{"compound": "NbPt3", "space_group": "Pmmn", "system": "(100) surface, 9.1 Å film", "method": "HSE", "remark": "doubtful: it includes the strain energy of another functional's geometry", "surface energy [J m-2]": 2.0}
{"compound": "In4SnMgS8", "space_group": "R3m, rhombohedral", "method": "LDA", "average DOS within approximately ±0.4 eV of the Fermi level [states/eV per atom]": 0.207}
{"compound": "CdSnO3", "space_group": "Pnma", "method": "PBE0", "theoretical maximum gap around the Fermi energy [eV]": 3.333, "theoretical electronic gap between occupied and empty levels [eV]": 3.333, "observed": "band gap = 3.0 eV (powder)"}
{"compound": "HgZnSe2", "space_group": "Pna21", "method": "MACE-MPA-0 (machine-learned potential)", "V/N [A^3/atom]": 27}
{"compound": "Ag4GaSn", "space_group": "C2/m", "system": "neutral Sn interstitial, 24-atom cell, from the pure elements", "method": "r²SCAN", "E_form [eV]": 1.4}
{"compound": "CsHIF7", "space_group": "P-1", "system": "(100) surface, 10.2 Å film", "method": "r²SCAN", "E_vac − E_CBM [eV]": 2.7}
{"compound": "Ca4SrS5", "space_group": "C2/m, monoclinic", "system": "(100) face, 17.5 Å film", "method": "HSE", "surface energy [J m-2]": 1.3}
{"compound": "Cs2TlVF6", "system": "(110) film, about 13 Å thick, with H for the outermost F", "method": "GGA-PBEsol", "remark": "doubtful: the result may have an error that comes from the set-up or the analysis", "largest local magnetic moment (spin contribution) [μ_B]": 1.722}
{"compound": "ScAgGa", "space_group": "P63/mmc", "method": "GGA-PBEsol", "V/N [A^3/atom]": 18}
{"compound": "GaIn4P5", "space_group": "I-4m2, tetragonal", "system": "(100) face, 8.2 Å film", "method": "r²SCAN", "E_vac − E_VBM [eV]": 5.4}
{"compound": "NiAl5Ca4O13", "space_group": "P1, triclinic", "system": "close pair", "method": "r²SCAN", "net spin magnetic moment per cell [μ_B]": 6, "largest local magnetic moment (spin contribution) [μ_B]": 1.966, "defect pairing energy (negative when pairing is favourable) [eV]": -0.097}
{"compound": "CdSbO2Cl", "space_group": "P2_1/m, monoclinic", "system": "(010) face, 8.0 Å film", "method": "HISS+SOC", "E_vac − E_VBM [eV]": 6.9}
{"compound": "SnNi6Y12", "space_group": "Im-3, cubic", "system": "Ag substitutional on Ni, 1 in 12", "method": "GGA-PBEsol", "average DOS within approximately ±0.4 eV of the Fermi level [states/eV per atom]": 0.843}
{"compound": "SnNiRhLaSb", "space_group": "P4/nmm, tetragonal", "system": "(100) face, 8.8 Å film", "method": "r²SCAN+rVV10", "remark": "doubtful", "average DOS within approximately ±0.2 eV of the Fermi level [states/eV per atom]": 0.508}
{"compound": "NbCu2", "space_group": "P63/mmc", "method": "GGA-PBEsol", "average DOS within approximately ±0.4 eV of the Fermi level [states/eV per atom]": 1.085, "Voigt–Reuss–Hill shear modulus [GPa]": 79.26, "VRH-averaged elastic modulus E [GPa]": 208.3, "C11 [GPa]": 289.1, "C12 [GPa]": 143.7, "C13 [GPa]": 125.9}
{"compound": "MoW2Se2Te4", "space_group": "P-6m2, hexagonal", "system": "neutral antisite Se on the Te sublattice (site 1 of 2), 36-atom cell", "method": "vdW-DF3-opt2", "theoretical maximum gap around the Fermi energy [eV]": 0.305, "theoretical electronic gap between occupied and empty levels [eV]": 0.305}
{"compound": "In3AgP2Se2", "space_group": "P-4m2, tetragonal", "system": "Si substitutional on P, 1 in 8", "method": "r²SCAN", "substitutional energy [eV]": 1.7}
{"compound": "scheelite-type BiLiF4", "system": "(101) face, 14.3 Å film", "method": "GGA-PBEsol", "E_vac − E_VBM [eV]": 6.8}
{"compound": "RbCu2I3", "space_group": "Pnma", "system": "Tl substituting for Rb, 1 in 8", "method": "r²SCAN", "substitutional energy [eV]": 2.0}
{"compound": "Os2SrO6", "space_group": "P-31m, trigonal", "method": "MACE-MPA-0+D3(BJ) (machine-learned potential)", "E_f [eV per atom]": -1.7}
{"compound": "Mn2SCl2", "space_group": "C2/m, monoclinic", "system": "neutral antisite Cl on the S sublattice, 30-atom cell, from the pure elements", "method": "rVV10", "E_form [eV]": 0.4}
{"compound": "Ga2InRhSc4", "space_group": "R-3m, rhombohedral", "system": "(10-10) face, 5.5 Å film", "method": "HSE", "remark": "doubtful: it includes the strain energy of another functional's geometry", "surface energy [J m-2]": 1.3}
{"compound": "1:2 ordered perovskite barium magnesium tantalate", "system": "Mo substitutional on Ta, 1 in 6", "method": "GGA-PBEsol", "net spin magnetic moment per cell [μ_B]": 1}
{"compound": "AuPtW", "space_group": "P4/nmm, tetragonal", "method": "vdW-DF-cx", "remark": "doubtful: it includes the strain energy of another functional's geometry", "E_f [eV per atom]": -0.1}